{"compound": "Ir6NbTi5", "space_group": "Immm, No. 71", "system": "keeping the Ti5NbCo6 lattice", "method": "r²SCAN+rVV10", "density of states within about 0.4 eV of the Fermi energy [states/eV per atom]": 0.494}
{"compound": "Mn4Rh4Ir3PtSi4", "space_group": "P-43m", "method": "SCAN+rVV10", "density of states within about 0.4 eV of the Fermi energy [states/eV per atom]": 0.382, "spin polarization P close to the Fermi level [%]": 15.54, "largest local spin magnetic moment μ_spin [μ_B]": 3.848}
{"compound": "Fe2Ni9Si", "space_group": "P4/mmm", "method": "rVV10", "density of states within about 0.4 eV of the Fermi energy [states/eV per atom]": 0.878, "spin polarization P close to the Fermi level [%]": -43.83, "largest local spin magnetic moment μ_spin [μ_B]": 2.924, "magneto-crystalline anisotropy energy per atom (positive values indicate an easy axis) [meV/atom]": 0.016, "magnetocrystalline anisotropy energy density (positive for an easy axis) [MJ/m³]": 0.229, "orbital magnetic moment of the most magnetic element [μ_B]": 0.066}
{"compound": "zinc-blende TiN", "method": "DFT (r2SCAN)", "density of states within about 0.4 eV of the Fermi energy [states/eV per atom]": 0.407, "E − E(WC-type) [meV/atom]": -32.47}
{"compound": "Ir7Nb5", "space_group": "Pmm2, No. 25", "system": "at a pressure of 4 GPa", "method": "mTASK", "remark": "doubtful: the average over energy may be far from the value at the Fermi level itself, and can even change the other way", "density of states within about 0.4 eV of the Fermi energy [states/eV per atom]": 0.720}
{"compound": "Cu5MgS3Te3", "space_group": "P3m1, No. 156", "method": "optB88-vdW", "density of states within about 0.4 eV of the Fermi energy [states/eV per atom]": 0.701}
{"compound": "AgAu2Y3Cd2Mg", "space_group": "Ama2, No. 40", "method": "hybrid DFT (HSE06)", "density of states within about 0.4 eV of the Fermi energy [states/eV per atom]": 0.561}
{"compound": "Ag8In3Bi", "space_group": "R3m", "method": "hybrid DFT (HSE06)", "remark": "doubtful: the k-mesh, or the interpolation on it, may be too coarse", "density of states within about 0.4 eV of the Fermi energy [states/eV per atom]": 0.254}
{"compound": "Ir6FeW", "space_group": "P4/mmm, No. 123", "method": "DFT (r2SCAN)", "density of states within about 0.4 eV of the Fermi energy [states/eV per atom]": 0.602, "Voigt–Reuss–Hill shear modulus [GPa]": 206.5, "Young's modulus (Voigt–Reuss–Hill average) [GPa]": 515.4, "largest local spin magnetic moment μ_spin [μ_B]": 3.421, "Hill-averaged Poisson ratio": 0.248, "isotropic aggregate VP [km/s]": 5.494}
{"compound": "ordered MgPt5As1.5P0.5", "space_group": "C2, No. 5", "method": "HSEsol", "density of states within about 0.4 eV of the Fermi energy [states/eV per atom]": 0.345}
{"compound": "Al8NiCoRh6", "space_group": "I4/mmm, No. 139", "system": "+3% equibiaxial strain in (001)", "method": "DFT (r2SCAN)", "density of states within about 0.4 eV of the Fermi energy [states/eV per atom]": 0.374, "total energy per atom referenced to zero strain [meV/atom]": 25.64, "mean in-plane stress σ∥ (positive = tensile) [GPa]": 10.40}
{"compound": "ordered HfZrMo0.75W0.25Ir", "space_group": "P-43m, No. 215", "system": "-1.5% equibiaxial strain in (001)", "method": "hybrid DFT (HSE06)", "density of states within about 0.4 eV of the Fermi energy [states/eV per atom]": 0.609, "total energy per atom referenced to zero strain [meV/atom]": 10.36, "mean in-plane stress σ∥ (positive = tensile) [GPa]": -6.529}
{"compound": "Ni2Si", "space_group": "Pnma, No. 62", "system": "uniaxially strained by -1% along [010]", "method": "DFT (r2SCAN)", "density of states within about 0.4 eV of the Fermi energy [states/eV per atom]": 0.386, "total energy per atom referenced to zero strain [meV/atom]": 0.691, "applied uniaxial stress (σ > 0 for tension) [GPa]": -2.448}
{"compound": "Sc4SbS2", "space_group": "Cmcm, No. 63", "system": "biaxially strained by -4.5% in the (001) plane, cell otherwise fixed", "method": "HISS", "density of states within about 0.4 eV of the Fermi energy [states/eV per atom]": 0.345, "total energy per atom referenced to zero strain [meV/atom]": 61.43, "mean in-plane stress σ∥ (positive = tensile) [GPa]": -12.01}
{"compound": "K3NiO2", "space_group": "P42/mnm", "system": "-3% biaxial strain in the (110) plane, other dimensions held", "method": "DFT-PBEsol", "remark": "doubtful: the average over energy may be far from the value at the Fermi level itself, and can even change the other way", "density of states within about 0.4 eV of the Fermi energy [states/eV per atom]": 0.470}
{"compound": "ordered HfSe1.75Te0.25", "space_group": "P3m1, No. 156", "system": "biaxially strained by -4.5% in the (0001) plane, cell otherwise fixed", "method": "rVV10", "density of states within about 0.4 eV of the Fermi energy [states/eV per atom]": 0.204, "total energy per atom referenced to zero strain [meV/atom]": 44.32, "mean in-plane stress σ∥ (positive = tensile) [GPa]": -6.549}
{"compound": "Si9C7", "space_group": "R3m", "method": "vdW-DF2", "remark": "doubtful", "density of states within about 0.4 eV of the Fermi energy [states/eV per atom]": 0.218}
{"compound": "Sn2AuCo3", "space_group": "P-3m1, No. 164", "system": "FM ordering", "method": "DFT-PBEsol", "density of states within about 0.4 eV of the Fermi energy [states/eV per atom]": 0.855, "spin polarization P close to the Fermi level [%]": -25.28, "largest local spin magnetic moment μ_spin [μ_B]": 0.783}
{"compound": "MoNbSeTe3", "space_group": "P3m1", "system": "on the lattice of MoVSeTe3", "method": "optB86b-vdW", "density of states within about 0.4 eV of the Fermi energy [states/eV per atom]": 0.562, "spin polarization P close to the Fermi level [%]": -2.04, "largest local spin magnetic moment μ_spin [μ_B]": 0.212}
{"compound": "InCu3AuAg", "space_group": "P-3m1, No. 164", "system": "P-3m1 ordering, 0% unlike pairs", "method": "rev-vdW-DF2", "density of states within about 0.4 eV of the Fermi energy [states/eV per atom]": 0.298}
{"compound": "GaCu2AuTe4", "space_group": "Fmm2, No. 42", "method": "r²SCAN+SOC", "density of states within about 0.4 eV of the Fermi energy [states/eV per atom]": 0.511}
{"compound": "TiMo3Se2Te6", "space_group": "P3m1", "system": "-1.5% biaxial strain in the (0001) plane, other dimensions held", "method": "mBEEF", "density of states within about 0.4 eV of the Fermi energy [states/eV per atom]": 0.298}
{"compound": "Al7NiRh2Ru4", "space_group": "C2/m, No. 12", "system": "at a pressure of 6 GPa", "method": "HISS", "density of states within about 0.4 eV of the Fermi energy [states/eV per atom]": 0.179}
{"compound": "Sn2CaBa3O9", "space_group": "P-3m1, No. 164", "system": "-1% equibiaxial strain in (10-10)", "method": "vdW-DF-C09", "density of states within about 0.4 eV of the Fermi energy [states/eV per atom]": 0.820}
{"compound": "Sn3Pd8", "space_group": "C2/m, No. 12", "system": "ε = +4.5% along [100], all other strain components zero", "method": "DFT (r2SCAN)", "remark": "doubtful: the average over energy may be far from the value at the Fermi level itself, and can even change the other way", "density of states within about 0.4 eV of the Fermi energy [states/eV per atom]": 0.431}
{"compound": "ordered Cu2Al0.5In0.5S3", "space_group": "Cm, No. 8", "system": "uniaxially strained by +2% along [001]", "method": "rev-vdW-DF2", "density of states within about 0.4 eV of the Fermi energy [states/eV per atom]": 0.531}
{"compound": "Ti3VMo4Pd4", "space_group": "Pmm2", "method": "DFT (r2SCAN)", "density of states within about 0.4 eV of the Fermi energy [states/eV per atom]": 0.641, "energy per atom referenced to the I4mm atomic arrangement [meV/atom]": -0.238}
{"compound": "SrCu2PF8", "space_group": "P-1", "method": "DFT-PBEsol", "density of states within about 0.4 eV of the Fermi energy [states/eV per atom]": 0.306}
{"compound": "W3TaSe7Te", "space_group": "P3m1, No. 156", "method": "r²SCAN+D3(BJ)", "density of states within about 0.4 eV of the Fermi energy [states/eV per atom]": 0.242}
{"compound": "Sb3AsS3", "space_group": "R-3m, No. 166", "system": "+0.75% equibiaxial strain in (0001)", "method": "rev-vdW-DF2", "density of states within about 0.4 eV of the Fermi energy [states/eV per atom]": 0.120, "total energy per atom referenced to zero strain [meV/atom]": 0.773, "mean in-plane stress σ∥ (positive = tensile) [GPa]": 0.676}
{"compound": "USb2", "space_group": "P4/nmm, No. 129", "system": "uniaxially strained by +1.5% along [100]", "method": "WC", "density of states within about 0.4 eV of the Fermi energy [states/eV per atom]": 2.144, "largest local spin magnetic moment μ_spin [μ_B]": 1.789, "observed": "unstrained USb2 (P4/nmm): ordered moment = 1.9 μB (single crystal, for U, elastic neutron scattering)"}
{"compound": "NbMoCo", "space_group": "Cm", "system": "I4mm order", "method": "DFT (r2SCAN)", "density of states within about 0.4 eV of the Fermi energy [states/eV per atom]": 0.893}